DFT results

NbNiPt2 (C2/m) / r2SCAN / electronic density of states near the Fermi level (within about 0.4 eV) 0.907 states/eV per atom / DOS spin polarization near EF 28.05 % / highest zone-center phonon frequency of the computed cell 210.3 cm^-1 / maximum spin magnetic moment on a single atom 0.410 μB
Al3Fe6Si2V (Cmmm) / HSE06 / formation energy per atom 0.01 eV atom⁻¹
Al3InS6 (Cm), +3% biaxial strain in the (001) plane / PBEsol / strain energy 9.460 meV atom⁻¹ / mean in-plane stress σ∥ (positive = tensile) 1.928 GPa
CdHgZn2Te3Se (Cm) / PBE0 / computed Eg 1.74 eV
diamond cubic Sn, +4.5% biaxial strain in the (001) plane, other dimensions held / PBEsol / computed Eg 0.00 eV; vs experiment: unstrained Sn (α (gray tin), Fd-3m): band gap 0.0 eV (zero-gap)
Ge2Ta2TiZr (I4mm) / HSE12s / electronic density of states near the Fermi level (within about 0.2 eV) 0.379 states/eV per atom
Cu3Sn (P63/mmc) / PBEsol / intrinsic resistivity at 300 K 7.1 uOhm cm; vs experiment: Cu3Sn (Cmcm): resistivity 8.93 μΩ cm (polycrystal, 295 K, van der Pauw)
CdCu2GeS2Se2 (Fmm2) / HISS+SOC / computed Eg 1.80 eV